Simulation summary

Zr$_2$Ti$_4$CrN$_7$ (I4/mmm, no. 139), substitutional vanadium impurity at the Ti site (site 2 of 2), 5% V doping
functional: hybrid DFT (HSE06)
remark: not the ground state; doubtful
net magnetic moment of the simulation cell (spin only): 14.72 μ_B

Y2IrPt3Al4 (P-4m2), Sn substituting for Al (site 1 of 3), 1 in 16
functional: hybrid DFT (HSE06)
substitutional energy: 0.78 eV

ordered Sb$_2$Se$_{1.5}$Te$_{1.5}$, substitutional Pb impurity at the Sb site (site 2 of 4) in a sheet, sublattice concentration 1/8
functional: DFT (r2SCAN)
cell parameter a: 4.173 Å
b-axis lattice constant: 7.226 Å
height difference Δz between the highest and lowest atoms: 7.218 Å
average distance from the dopant site to its 6 nearest neighbors: 3.063 Å
relative change in area per atom: 0.385 %

Ir$_4$Cu (I4/m, no. 87), substitutional Au impurity at the Cu site, sublattice concentration 1/8
functional: PET-MAD-S 1.6 (machine-learned potential)
substitutional energy: 1.11 eV

RhAuGa$_3$ (C2/m, no. 12), (110) face, slab thickness = 4.4 Å
functional: DFT (PBEsol)
DOS near E$_F$ (about ±0.2 eV): 0.370 states/eV per atom

HfSn$_4$S$_9$Se (Cm, no. 8), sheet, layer number N = 1
functional: r²SCAN+D3(BJ)
mean nearest-neighbour distance: 2.565 Å
height difference Δz between the highest and lowest atoms: 3.073 Å
cell parameter a: 3.668 Å
b-axis lattice constant: 31.82 Å

CaZrCu$_2$ (P4/mmm, no. 123), substitutional Ta impurity at the Zr site, sublattice concentration 1/8
functional: DFT (PBEsol)
DOS near E$_F$ (about ±0.4 eV): 0.794 states/eV per atom

Co$_3$Ni$_2$AgAl$_{15}$ (Cm, no. 8)
functional: DFT (r2SCAN)
net magnetization: 0.11 μB/atom

HfAg$_3$S$_4$ (P$\bar{4}$3m, no. 215), neutral vacancy on the Hf sublattice, 32-atom supercell
functional: DFT (r2SCAN)
DOS near E$_F$ (about ±0.4 eV): 0.704 states/eV per atom

Nb2Tl5S4Cl9 (Immm)
functional: hybrid DFT (HSE06)
calculated largest eigenvalue gap in the neighborhood of the Fermi level: 2.693 eV
calculated E$_{LUMO}$ − E$_{HOMO}$: 2.693 eV

BeCdSSe (P3m1, no. 156), neutral antisite Be on the Cd sublattice, 36-atom supercell
functional: DD-RSH-CAM
calculated largest eigenvalue gap in the neighborhood of the Fermi level: 2.591 eV
calculated E$_{LUMO}$ − E$_{HOMO}$: 2.591 eV

L21 ScNi$_2$Ga
functional: HSE12s
DOS near E$_F$ (about ±0.2 eV): 0.438 states/eV per atom
avg. Fermi velocity v$_F$: 6.626 10⁵ m/s

RuInO$_4$, (001) film, thickness: approx. 8 Å, indexing: ordered cell
functional: DFT (PBEsol)
remark: not the ground state
work function: 5.52 eV

ordered YSc$_{2.5}$In$_{0.5}$N$_4$ (P4/mmm, no. 123)
functional: DFT (r2SCAN)
cell parameter a: 4.645 Å
unit-cell edge length c: 9.216 Å

Pb$_7$S$_6$Te (R$\bar{3}$m, no. 166), substitutional Se impurity at the Te site, sublattice concentration 1/4
functional: r²SCAN+SOC
substitutional energy: -0.38 eV

Al$_3$P$_2$As (P2$_1$, no. 4), substitutional Si impurity at the P site (site 2 of 2), sublattice concentration 1/16
functional: DFT-LDA
remark: doubtful: it includes the strain energy of another functional's geometry
substitutional energy: 2.58 eV

triclinic cupric tungstate, substitutional Cr impurity at the W site, sublattice concentration 1/4
functional: r²SCAN+rVV10
remark: not the ground state
net magnetic moment of the simulation cell (spin only): 4 μ_B
max. atomic spin moment m$_s$: 0.719 μ_B

thallium lead triiodide (Cmcm, no. 63)
functional: DFT (r2SCAN)
cell parameter a: 4.663 Å
b-axis lattice constant: 15.29 Å
unit-cell edge length c: 11.89 Å
expt.: a = 4.622, b = 14.871, c = 11.814 Å (295 K, powder X-ray diffraction, on the paper's own axes)

MgSO4 (Pmn21), neutral O vacancy (site 1 of 3), 24-atom cell
functional: TASK
calculated largest eigenvalue gap in the neighborhood of the Fermi level: 7.577 eV
calculated E$_{LUMO}$ − E$_{HOMO}$: 7.577 eV

Sc$_2$IrPt$_3$ (R$\bar{3}$m, no. 166)
functional: DFT-LDA
heat of formation: -0.89 eV/atom

Pb3Sn2SeTe4 (Imm2), (100) surface, 6.7 Å film
functional: DFT (r2SCAN)
mean nearest-neighbour distance: 3.051 Å
z$_{max}$ − z$_{min}$ of the slab's atomic positions: 4.513 Å
min. internuclear distance: 2.760 Å

Cs$_2$ReFBr$_5$ (I4mm, no. 107)
functional: hybrid DFT (HSE06)
remark: not the ground state
atomic volume: 36.0 Å³/atom

CsRb$_2$TaS$_2$Se$_2$ (Fmm2, no. 42)
functional: AM05
hole effective mass (harmonic mean over directions): 1.565 m_0

Sc6C2PSe3 (P-1), neutral Sc interstitial, 36-atom cell
functional: DFT (r2SCAN)
DOS near E$_F$ (about ±0.4 eV): 0.349 states/eV per atom

VCoSi (Pnma, no. 62), (001) face, slab thickness = 10.1 Å
functional: PET-OMat-S (machine-learned potential)
surface energy per unit area: 2.81 J m-2

NiAu (P4/nmm, no. 129), (001) face, slab thickness = 20.8 Å
functional: optPBE-vdW
net magnetization: 0.23 μB/atom

Hf$_2$RuRh (Fm$\bar{3}$m, no. 225), neutral interstitial H, 32-atom supercell
functional: DFT (r2SCAN)
DOS near E$_F$ (about ±0.4 eV): 0.674 states/eV per atom

Hf8C3N2 (C2/m), S substituting for C (site 2 of 2), 1 in 6
functional: hybrid DFT (HSE06)
DOS near E$_F$ (about ±0.4 eV): 0.358 states/eV per atom

ZrTa$_2$ (Fd$\bar{3}$m, no. 227), neutral vacancy on the Ta sublattice, 24-atom simulation cell, Ta-rich chemical potentials
functional: DFT (PBEsol)
energy of formation: 1.47 eV

BaAgGaGe$_2$ (I$\bar{4}$m2, no. 119), (100) face, slab thickness = 9.2 Å
functional: DFT (PBEsol)
DOS near E$_F$ (about ±0.2 eV): 0.425 states/eV per atom

Nb2Ir2In (P4/mbm), (100) surface, 11.5 Å film
functional: DFT-LDA
work function: 4.51 eV

ZrTaMo$_{14}$ (Cmmm, no. 65), neutral interstitial He, 32-site supercell, all Δμ = 0 relative to the elemental phases
functional: PET-OMAD-S (machine-learned potential)
energy of formation: 4.71 eV